Computed values

DFT-PBEsol gives MoPO5 in P4/n a largest on-site spin moment of 0.816 μ_B. DFT-PBEsol predicts that the (100) face of MnCdS$_2$ in Pmn2$_1$ (film 6.1 angstroms in thickness) has a largest on-site spin moment of 4.221 μ_B. DFT-HSE06 predicts that a sheet of CdCl2-type CoCl$_2$ in R$\bar{3}$m (4-layer slab) has a largest on-site spin moment of 2.689 μ_B. DFT-PBE predicts that a neutral Nb vacancy defect in high-temperature tetragonal NbPO$_5$ (28-atom host supercell) (remark: doubtful) has a largest on-site spin moment of 1.317 μ_B. DFT (LDA) predicts that FeCrAs$_2$ in Pmc2$_1$ has a largest on-site spin moment of 0.000 μ_B. DFT-PBE predicts that a neutral F vacancy (site 2 of 3) in Na5LiF6 in P-3m1 (36-atom cell) has a largest on-site spin moment of 0.021 μ_B. PBEsol+U gives MnS in R$\bar{3}$m a largest on-site spin moment of 4.485 μ_B. When MnS (α, Fm-3m) is measured, the ordered moment is 5 μB (for Mn, low temperature, neutron diffraction). DFT-PBEsol gives Al$_2$FeMnF$_{10}$ in C2/m a largest on-site spin moment of 4.648 μ_B. DFT-PBE predicts that NiFeCeSi in Cmcm has a largest on-site spin moment of 0.391 μ_B. vdW-DF2 predicts that the (11$\bar{2}$0) face of MnCdTe$_2$ in R3m (film 6.9 angstroms in thickness) (remark: not the ground state) has a largest on-site spin moment of 4.680 μ_B. DFT-PBEsol gives F substituting for O (site 1 of 2) in Pb2TiRuO6 in I4/m (8.33% F) (remark: doubtful) a largest on-site spin moment of 1.125 μ_B. DFT-PBE gives the (001) face of wolframite-type MoMnO$_4$ (film 9.9 angstroms in thickness) (remark: not the ground state) a largest on-site spin moment of 3.848 μ_B. DFT-r2SCAN gives a Ru-on-Al substitution (site 5 of 6) in Al$_6$P$_2$AsSb$_3$ in Pmm2 (1 out of 24) a largest on-site spin moment of 0.612 μ_B. DFT-PBEsol predicts that a sheet of VBr3 has a largest on-site spin moment of 1.903 μ_B. DFT-PBE predicts that beta-Mn2V2O7 in C2/m has a largest on-site spin moment of 3.838 μ_B. Experimentally, Mn2V2O7 (alpha, triclinic, P-1) has an ordered moment of 5.19 μB (single crystal, for Mn, 4 K, single-crystal neutron diffraction refinement). DFT-PBE gives an In-on-Pb substitution in TiPbO$_3$ in Cmm2 (25% In-doped, under +1% (110) epitaxial strain) (remark: doubtful) a largest on-site spin moment of 0.387 μ_B. revPBE gives hexagonal perovskite NiRbCl$_3$ a largest on-site spin moment of 1.447 μ_B. Experiment gives it an ordered moment of 1.5 μB (hexagonal, for Ni, 4.2 K). HSE06@PBE predicts that a sheet of LiAgReI6 in R3 (1 layer) has a largest on-site spin moment of 2.109 μ_B. rev-vdW-DF2 predicts that a sheet of CrVO$_2$Cl$_2$ in Pmm2 (2-layer slab) has a largest on-site spin moment of 2.884 μ_B. DFT-PBE predicts that LiMnNbO4 in P4322 has a largest on-site spin moment of 4.401 μ_B. revTPSS gives MnMgO$_3$ in R$\bar{3}$ a largest on-site spin moment of 2.724 μ_B. As measured, it has an ordered moment of 2.527 μB (for Mn, 3 K, powder neutron diffraction). DFT (LDA) predicts that TiEuO$_3$ in I4/mcm has a largest on-site spin moment of 6.454 μ_B. DFT-HSE06 gives a neutral P vacancy defect in Al$_2$PSb in R3m (28-atom host supercell) a largest on-site spin moment of 0.101 μ_B. LDA+U gives a sheet of GaCrS$_2$Br$_2$ in Pmm2 (number of layers: 1) a largest on-site spin moment of 2.928 μ_B. HSEsol gives a (11-20) film of TaN (approximately 7 Å thick, with Mo on the outermost Ta sites) a largest on-site spin moment of 0.341 μ_B. DFT-PBE predicts that a C-on-N substitution (site 3 of 4) in Ga$_4$ScYN$_6$ in Cm (8.33% C doping) has a largest on-site spin moment of 0.299 μ_B. DFT-PBE predicts that Ba2MnO3 in C2/c (remark: not the ground state) has a largest on-site spin moment of 3.676 μ_B. DFT-HSE06 gives a sheet of CrAsS4 (remark: not the ground state) a largest on-site spin moment of 3.006 μ_B. PBE+D3(BJ) gives a N-on-O substitution (site 1 of 3) in CrO$_3$ in Ama2 (16.7% N doping) (remark: doubtful) a largest on-site spin moment of 0.498 μ_B. DFT-r2SCAN predicts that a sheet of CrSiTe$_3$ in R$\bar{3}$ (2-layer slab) has a largest on-site spin moment of 3.001 μ_B. PW91 gives Mn3O4 in I41/amd a largest on-site spin moment of 4.155 μ_B. In the lab, it shows an ordered moment of 3.64 μB (hausmannite, for Mn, 4.7 K, octahedral B site). DFT-HSE06 gives the (001) face of α-VSr$_2$O$_4$ (film 18.8 angstroms in thickness) a largest on-site spin moment of 0.812 μ_B.